| Formula | Symmetry | measured | Functional | Remark | Largest spin moment on one atom [μB] |
|---|---|---|---|---|---|
| Mn1 S4 Ti1 | P2/m | - | HSE12s | - | 3.671 |
| F1 Na1 Ni1 O4 S1 | C2/c | - | r2SCAN+rVV10 | not the ground state | 1.731 |
| C2 Mn1 N2 S2 | P$\bar{1}$ | C2 Mn1 N2 S2 (C2/m): ordered moment = 4.02 μB (for Mn, at 1.5 K, by neutron diffraction, on a powder) | rev-vdW-DF2 | - | 4.183 |
| Rb2ReCl6 | Fm-3m | - | DFT-r2SCAN | not the ground state | 2.065 |